## Sr9Nb7O24 (R-3)
DFT-r2SCAN results
volume per atom: 13 A^3/atom

## Cu2Ca2Te3 (Pnma, no. 62)
DFT-r2SCAN results
volume per atom: 26 A^3/atom

## Ru2TeO6 (P42/mnm, no. 136)
DFT-HSE06 results
volume per atom: 11 A^3/atom

## LaN (P63/mmc, no. 194)
DFT-r2SCAN results
volume per atom: 18 A^3/atom
expt.: LaN (Fm-3m): volume 18.62 Å³/atom (diffraction)

## GaInV6 (P4/mmm, no. 123)
DFT-r2SCAN results
volume per atom: 15 A^3/atom

## AlNiAsSe (P3m1, no. 156)
r²SCAN+rVV10 results
volume per atom: 19 A^3/atom

## Ta2MnMgSe6 (P-1, no. 2)
r²SCAN+rVV10 results
volume per atom: 22 A^3/atom

## BeZnMgS3 (Pca21, no. 29)
r²SCAN+rVV10 results
volume per atom: 18 A^3/atom

## VAg2Cs4PS8 (C2, no. 5)
DFT-HSE06 results
volume per atom: 33 A^3/atom

## Ti3O4 (P42/mnm, no. 136)
r²SCAN+U results
volume per atom: 11 A^3/atom

## WNi2O5 (Cc, no. 9)
r²SCAN+U results
volume per atom: 11 A^3/atom

## CoCuBa2N2 (P21/c, no. 14)
DFT-r2SCAN results
volume per atom: 21 A^3/atom

## NiSe2 (P63/mmc, no. 194)
r²SCAN+rVV10 results
volume per atom: 20 A^3/atom
expt.: NiSe2 (Pa-3): volume 17.67 Å³/atom (diffraction)

## V2CuO6 (C2, no. 5)
r²SCAN+U results
volume per atom: 16 A^3/atom

## SnP2S7 (Aea2, no. 41)
r²SCAN+rVV10 results
volume per atom: 25 A^3/atom

## HfFe4P2 (P42/mnm)
DFT-r2SCAN results
volume per atom: 13 A^3/atom